## ScIrGa (P-62m, No. 189)
r2SCAN meta-GGA results
formation enthalpy: -0.92 eV per atom

## FeSb2O6 (P-31m, No. 162)
r2SCAN+U results
formation enthalpy: -1.61 eV per atom

## YPS (P4/nmm, No. 129)
r2SCAN meta-GGA results
formation enthalpy: -1.74 eV per atom

## PbPdBr6 (P42/m, No. 84)
r2SCAN+rVV10 results
formation enthalpy: -0.59 eV per atom

## Co2Mn2O5(OH)3 (P1)
r2SCAN+rVV10 results
formation enthalpy: -1.54 eV per atom

## NaPbCu2F7 (Cc, No. 9)
r2SCAN meta-GGA results
formation enthalpy: -2.23 eV per atom

## Sm2MgGe2 (P4/mbm, No. 127)
DFT (PBE) results
formation enthalpy: -0.78 eV per atom

## MnRuOs3 (Cmcm, No. 63)
r2SCAN meta-GGA results
formation enthalpy: 0.00 eV per atom

## ordered Hf0.5Zr0.5Al2 (P-3m1, No. 164)
r2SCAN meta-GGA results
formation enthalpy: -0.56 eV per atom

## Nb12Re5S2 (I4/mmm, No. 139)
r2SCAN+rVV10 results
formation enthalpy: -0.43 eV per atom

## Tl2CaSnTe4 (I-42m)
HSE06 hybrid DFT results
formation enthalpy: -0.66 eV per atom

## Rh4CuAl3 (Pmmm)
r2SCAN meta-GGA results
formation enthalpy: -0.90 eV per atom

## SrSiS3 (P212121, No. 19)
r2SCAN+rVV10 results
formation enthalpy: -1.50 eV per atom

## AgF2 (Pa-3, No. 205)
DFT (PBE) results
formation enthalpy: -1.09 eV per atom
measured: AgF2 (Pbca): formation enthalpy = -360.1 kJ/mol (at 298 K, from a thermochemical table)

## Mn3IrH (P63/mmc, No. 194)
r2SCAN meta-GGA results
formation enthalpy: -0.27 eV per atom

## SrNi3O4 (Pm-3n, No. 223)
DFT (PBE) results
formation enthalpy: -1.23 eV per atom